First-principles data

Hf5B2 (C2/m) by r²SCAN => volume per atom 17 Å3/atom
NaRuAlH6 (F-43m) by r²SCAN => bulk modulus B0 83 GPa
Sc2MoFe3 (R-3m), double counting: fixed, bands: r2scan, kelvin: 600 by r2SCAN+DMFT at 600 K with a fixed double counting => magnetic-ion PDOS normalized to the total DOS at the poorer DMFT gap edge (0 when the gap is absent or determined by a wide band) 0.00 %
Ta3Ni2Ga (C2/m) by r²SCAN => volume per atom 15 Å3/atom
Ti4Mn6AlGe (P-3m1) by r²SCAN => volume per atom 14 Å3/atom
IrWO5 (P21/c) by r2SCAN+rVV10 => net magnetic moment μ 0.0 μ_B/atom
Sc2S3 (Fddd), (100) surface by r2SCAN+rVV10 => γ_surf 0.7 J/m^2
Fe4Al4Ge (P4/m), double counting: fixed, bands: pbesol, kelvin: 600 by PBEsol+DMFT at 600 K with a fixed double counting => magnetic-ion PDOS normalized to the total DOS at the poorer DMFT gap edge (0 when the gap is absent or determined by a wide band) 0.00 %
CdZn2Te3 (Cmc21), light: lamp, lifetime: 1, gap: HSE06, bands: semilocal by a photovoltaic cell's simulation (drift-diffusion, with HSE06's gap and AMSET on r2SCAN's bands) => η_cell under lamp irradiation 29.2 %, PV cell open circuit voltage under lamp irradiation 0.80 V, short-circuit current density Jsc normalized to lamp irradiance 466 mA/W, fill factor under lamp illumination 78 %
Li5InTe4 (P-42m) by r2SCAN+rVV10 => volume per atom 27 Å3/atom
La2TiWS6 (P4/mcc) by r2SCAN+rVV10 => crystal density 5.57 g/cm³, energy relative to competing phases 258 meV atom⁻¹, cohesive energy per atom 5.66 eV/atom, N(EF) 0.22 per eV per atom
LiPbNdIrO6 (Pc) by r²SCAN => volume per atom 12 Å3/atom
aluminum(III) oxide (Al2O3) (C2/m) by r²SCAN => volume per atom 9 Å3/atom; vs experiment: volume = 9.37 Å³/atom (diffraction)
nickel(II) tellurite (NiTeO3) (Pnma) by r²SCAN => E_form -1.1 eV/atom
BaY2SnSe6 (Pnma) by r²SCAN => net magnetic moment μ 0.0 μ_B/atom
TiSnSi (P4/nmm) by r²SCAN => E_form -0.3 eV/atom
Mn2BiSb (Pnma) by r²SCAN => net magnetic moment μ 1.9 μ_B/atom
Co3Rh2Pd (R32) by r²SCAN => volume per atom 13 Å3/atom
CuCo2Se3 (P21/m) by r2SCAN+rVV10 => volume per atom 16 Å3/atom
Hf2Ag3B3 (Amm2) by r²SCAN => calculated VBM–CBM gap 0.0 eV
PaOs3B (P-6m2) by r²SCAN => E_form -0.1 eV/atom
Cs2Sn2Se3 (P213) by rev-vdW-DF2 (remark: with spin-orbit coupling) => energy relative to competing phases 41 meV atom⁻¹
MnIr6AlB (F-43m) by r²SCAN => maximum atomic magnetic moment μ_max 3.87 μB, saturation magnetization 0.00 T, magnitude of the spin polarization at the Fermi level 0.00 %, energy change from FM to the most stable non-FM ordering -58 meV per magnetic atom
Ba2LaTc2O6N (I4/mmm) by r²SCAN => bulk modulus B0 147 GPa
Pt2Cr3O7 (P3) by r²SCAN => volume per atom 11 Å3/atom
Ba2Sm2Fe4O11 (P4/mmm) by r²SCAN (remark: 4f levels left out) => calculated VBM–CBM gap 1.1 eV
AuSiNS (C2/c) by r2SCAN+rVV10 => volume per atom 17 Å3/atom
GaAl2MoTe6 (P1) by r2SCAN+rVV10 => E_form -0.4 eV/atom
Sr2CuNiCoFeN4 (P1) by r²SCAN => maximum atomic magnetic moment μ_max 2.95 μB, saturation magnetization 0.00 T, magnitude of the spin polarization at the Fermi level 100 %
Au2InSn2Si3 (P-3m1) by r²SCAN => volume per atom 23 Å3/atom
MgNiFeSnSe4 (Pmmm) by r2SCAN+rVV10 => crystal density 5.44 g/cm³, energy relative to competing phases 105 meV atom⁻¹, cohesive energy per atom 3.81 eV/atom, N(EF) 0.48 per eV per atom
BaCuGaP2 (P21/c) by r²SCAN => E_form -0.7 eV/atom